Within PBEsol, SC16 GaAs [Pa-3] is found to have an atomic volume of 21 Å³ per atom. When GaAs (F-43m) is measured, the volume is 22.59 Å³/atom (diffraction).